Computed values

Task: estimate the DFT-HSE06 result for a (110) film of Sc5GeS4 (about 12 Å thick ({210} on the underlying cubic axes), with In for the outermost Sc).
Answer: calculated E_gap 0.00 eV

Task: estimate the DFT-PBEsol result for LaPt6Ge3Si (P-6m2, hexagonal).
Answer: density of states within about 0.4 eV of the Fermi energy 0.403 states/eV per atom

Task: estimate the HSE06+D3(BJ) result for a nanosheet of Ta3WSe8 (Cm, monoclinic) (layer count 2).
Answer: vacuum work function 5.52 eV

Task: estimate the DFT-HSE06 result for a neutral V_As center (site 1 of 4) in ordered In0.4Ga0.6P0.2As0.8 (Cm, monoclinic) (30-atom supercell).
Answer: calculated largest spacing between adjacent energy levels near the Fermi level 0.628 eV and calculated energy gap between occupied and unoccupied states 0.000 eV

Task: estimate the r2SCAN+D3(BJ)-ATM result for a neutral N_i center in Ta2Nb2VN5 (P-6m2, hexagonal) (40-atom supercell).
Answer: density of states within about 0.4 eV of the Fermi energy 0.145 states/eV per atom

Q: What does DFT-r2SCAN give for ordered ZnSe0.125Te0.875 (Pmm2, orthorhombic)?
A: The enthalpy of formation is -0.59 eV atom⁻¹.

Q: What does DFT-r2SCAN give for a neutral Pd_Zr center (14-fold site) in Zr3Pd4P4 (Immm, orthorhombic) (33-atom cell, chemical potentials of the pure elements)?
A: The formation enthalpy is 2.94 eV.

Task: estimate the PET-MAD-S 1.6 (machine-learned potential) result for a neutral Ru vacancy in CaRu2Zn2B (P4/mmm) (24-atom cell, from the pure elements).
Answer: formation enthalpy 1.94 eV

Q: What does PET-OMat-S (machine-learned potential) give for NiCu2Ru6 (Immm, orthorhombic)?
A: The Hill shear modulus is 115.1 GPa, the Young's modulus (Voigt–Reuss–Hill average) is 296.3 GPa, the maximum zone-centre vibrational frequency of the computational cell is 242.6 cm⁻¹, the formation energy referenced to the I4/mmm phases of NiCu8 and NiRu8 is 55.02 meV per atom, the VRH Poisson's ratio is 0.288 and the longitudinal wave speed cL in a polycrystal is 5.880 km/s.

Task: estimate the mBEEF result for La8As4PSe3 (R-3m, rhombohedral).
Answer: density of states within about 0.4 eV of the Fermi energy 0.378 states/eV per atom

Task: estimate the r2SCAN+D3(BJ) result for MgGa5O8 (F-43m, cubic) (remark: doubtful: it includes the strain energy of another functional's geometry).
Answer: enthalpy of formation -2.15 eV atom⁻¹

Task: estimate the PET-MAD-S 1.6+D3(BJ) (machine-learned potential) result for a nanosheet of Al2S2Se (C2/m, monoclinic) (1L nanosheet).
Answer: enthalpy of formation -1.08 eV atom⁻¹

Task: estimate the DFT-r2SCAN result for a neutral V_Sb center in ordered Ga0.75Al0.25P0.5Sb0.5 (C2, monoclinic) (32-atom supercell).
Answer: mean radial shift ⟨Δr⟩ of the defect's first neighbours (negative if inward) -0.223 angstrom and maximum atomic displacement in the host lattice 0.701 angstrom

Q: What does DFT-HSE06 give for the (100) surface of HfAuAg (P4/nmm) (5.1 Å film)?
A: The calculated E_gap is 0.00 eV.

Task: estimate the DFT-r2SCAN result for Mo3FeAl2C2 (Cm) (remark: doubtful: a missing or small moment may come from starting with too little spin, or none).
Answer: volume per atom 12.6 A^3/atom

Q: What does EAM (force field) give for Ta8Pd (I4/mmm, tetragonal)?
A: The volume per atom is 17.9 A^3/atom.

Experiment gives SrBiO3 (P21/c) a volume of 15.38 Å³/atom (diffraction).
Task: estimate the DFT-r2SCAN result for SrBiO3 (R3, rhombohedral).
Answer: volume per atom 16.5 A^3/atom

Task: estimate the DFT-r2SCAN result for Ge substituting for Ga in Ti3Ga (Pm-3n) (1 in 8).
Answer: density of states within about 0.4 eV of the Fermi energy 1.266 states/eV per atom

Q: What does DFT-r2SCAN give for an As_V center in tetragonal scheelite BiVO4 (I4_1/a, tetragonal) (1 out of 4)?
A: The calculated largest spacing between adjacent energy levels near the Fermi level is 2.454 eV and the calculated energy gap between occupied and unoccupied states is 2.454 eV.

Q: What does DFT-PBEsol give for a neutral H_i center in ScWF6 (Fm-3m, cubic) (32-atom supercell)?
A: The density of states within about 0.4 eV of the Fermi energy is 0.923 states/eV per atom.

Q: What does PET-OMat-S (machine-learned potential) give for MgPd5AlGa (Fmm2)?
A: The volume per atom is 15.2 A^3/atom.

Q: What does DFT-PBEsol give for Pd6SiSb2 (P-62m, hexagonal) (remark: without LO-TO splitting)?
A: The highest Γ-point phonon frequency is 345 cm⁻¹.

Task: estimate the DFT-r2SCAN result for Ga substituting for Sn in PbSnS2 (R-3m) (1 in 8).
Answer: calculated energy gap between occupied and unoccupied states 0.000 eV

Task: estimate the PBEsol+D3(BJ) result for a neutral V_Zn center (site 2 of 3) in Zn6Se5Te (P31m, trigonal) (36-atom supercell).
Answer: net spin magnetization integrated over the cell 0.004 μB and highest spin moment of any atom 0.002 μB

Q: What does r2SCAN+rVV10 give for the (10-10) surface of NiSn (P63/mmc) (13.6 Å film)?
A: The vacuum work function is 4.34 eV.

Q: What does DFT-HSE06 give for the (11-20) surface of Cd2STe (R3m) (6.5 Å film)?
A: The calculated direct gap Eg,dir is 2.357 eV.

When undoped Cu3PSe4 (Pmn21) is measured, the band gap is 1.35 eV (optical band gap).
Task: estimate the DFT-HSE06 result for Si substituting for P in Cu3PSe4 (Pmn21) (1 in 4) (remark: doubtful: the result may owe much to the strain of another method's geometry).
Answer: calculated largest spacing between adjacent energy levels near the Fermi level 1.022 eV and calculated energy gap between occupied and unoccupied states 0.000 eV

Task: estimate the HISS result for the (110) surface plane of TiCoNiZn (F-43m, cubic) (8.1 Å slab).
Answer: density of states within about 0.2 eV of the Fermi energy 0.362 states/eV per atom

Q: What does DFT-HSE06 give for the (100) surface plane of Cs2PdTe2 (Immm, orthorhombic) (4.1 Å slab)?
A: The conduction band minimum below the vacuum level is 2.70 eV.

Q: What does r2SCAN+SOC give for a Zr_Ti center in Ti3Se4 (P6_3/m, hexagonal) (1 out of 12) (remark: doubtful: it includes the strain energy of another functional's geometry)?
A: The ΔE_sub is -0.31 eV.

Task: estimate the LAK result for ordered Hf0.25Zr0.75N (C2/m, monoclinic).
Answer: density of states within about 0.4 eV of the Fermi energy 0.309 states/eV per atom

Q: What does DFT-HSE06 give for TaZn2Al5 (C2/m, monoclinic)?
A: The enthalpy of formation is -0.10 eV atom⁻¹.